DFT results

formula	symmetry	system	functional	remark	highest optical phonon frequency at Γ [cm^-1]	experiment
SrBi2HfO6	#146	-	PBEsol	without LO-TO splitting	614	-
Mg2SnZn2O5	#160	-	r2SCAN	without LO-TO splitting	618	-
Rh4Ni	#71	-	PBEsol	without LO-TO splitting	233	-
SrPd2In	#166	-	MACE-MPA-0 (machine-learned potential)	without LO-TO splitting	164	-
PdCu2Sn4	#166	-	HSE06	without LO-TO splitting	193	-
Ag3Ga	#221	-1.6% (111) biaxial strain	PET-OMat-S (machine-learned potential)	without LO-TO splitting	165	-
InLa2Zn3Al4	P-4m2	-	PET-MAD-S 1.6 (machine-learned potential)	without LO-TO splitting	310	-
NaYO2	P63/mmc	+1% uniaxial strain along [11-20]	PBEsol	without LO-TO splitting	515	-
Ga2In2N3As	Cm	-	r2SCAN	without LO-TO splitting	524	-
Cd2OS	P3m1	at 2 GPa	PBEsol	without LO-TO splitting	424	-
ZrWTiN2	Cc	-	MACE-MPA-0 (machine-learned potential)	without LO-TO splitting	484	-
TiAg	Pmma	+1.2% biaxial strain in the (010) plane	r2SCAN	without LO-TO splitting	210	-
Ra2AuInO4	P4/mmm	+1.5% biaxial strain in the (110) plane, other dimensions held	PET-MAD-S 1.6 (machine-learned potential)	without LO-TO splitting	551	-
C2ZnN2S2	P21/c	-	HSE06+D3(BJ)	without LO-TO splitting	2227	-
Hf4S5Te3	#6	uniaxial strain ε = -0.8% along [100]	rVV10	without LO-TO splitting	301	-
Rb2SeCl6	#225	-	r2SCAN	without LO-TO splitting	285	-
BaPd2Sb	R-3m	-	HSE06	without LO-TO splitting	173	-
Cl3F	Cmc21	-	rVV10	without LO-TO splitting	498	-
tetragonal scheelite BiVO4	-	uniaxial strain ε = -1% along [001]	r2SCAN	without LO-TO splitting	825	unstrained BiVO4 (monoclinic scheelite (clinobisvanite), C2/c): highest zone-centre phonon 826 cm⁻¹ (powder, Raman spectroscopy)
SnPt3S8	C2/m	-	r2SCAN+D3(BJ)	without LO-TO splitting	356	-
WC-type ZrS	-	+2% (10-10) biaxial strain	GFN1-xTB (tight binding)	without LO-TO splitting	194	-
Co2GaGe	Fm-3m	+3% biaxial strain in the (001) plane	MACE-MPA-0 (machine-learned potential)	without LO-TO splitting	210	-
Rh3AsP	#24	+0.8% (100) biaxial strain	r2SCAN	without LO-TO splitting	398	-
AuGaSe2O8	C2/m	-	PBEsol	without LO-TO splitting	887	-